Simulation summary

1. W₂SeTe₃, atomically thin sheet, +1.5% in-plane biaxial strain: DFT (PBEsol) (remark: doubtful) E_vac − E_CBM 4.51 eV
2. PbFe2F8 (I422): PBE+U magnetic moment 0.00 μ_B/atom
3. Au₄In₃Sn (Pmm2), -1.2% uniaxial deformation along [001]: DFT (PBE) electronic density of states near the Fermi level (within about 0.2 eV) 0.322 states/eV per atom, axial stress under uniaxial loading (tensile positive) -0.568 GPa
4. KCoF3 (P4/mmm), at 1.5 GPa: DFT (PBEsol) mean atomic volume 12.8 Å^3/atom [observed: KCoF3 (Pm-3m) at ambient pressure: volume 13.49 Å³/atom (diffraction)]
5. CdSnP2 (R3m), +1.5% uniaxial strain along [0001]: DFT (PBE) mean atomic volume 27.2 Å^3/atom
6. ScB₄Al₃N₈ (Pm): PET-OMAD-S+D3(BJ) (machine-learned potential) (remark: without LO-TO splitting) top zone-centre optical mode 1333 cm^-1
7. MgMnSe₂ (P4̄m2): PBE0 computed E_g 4.08 eV
8. K₂LiAs (P6₃/mmc): DFT (PBEsol) mean atomic volume 28.8 Å^3/atom
9. BaCd₂PAs (P4mm): HSE06 hybrid DFT computed E_g (direct) 1.122 eV
10. PbZrO3 (Amm2), +1.5% biaxial strain in the (100) plane: PET-MAD-S 1.6 (machine-learned potential) strain energy 4.782 meV per atom, avg. in-plane stress (+ = tension) 3.304 GPa
11. Cd₂HgS₂Se (P3m1): Stillinger-Weber (force field) mean atomic volume 25.9 Å^3/atom
12. H₄FePtO₄ (P2/m), at the lattice parameters of H₄FeNiO₄: rVV10 (remark: doubtful) magnetic moment 0.22 μ_B/atom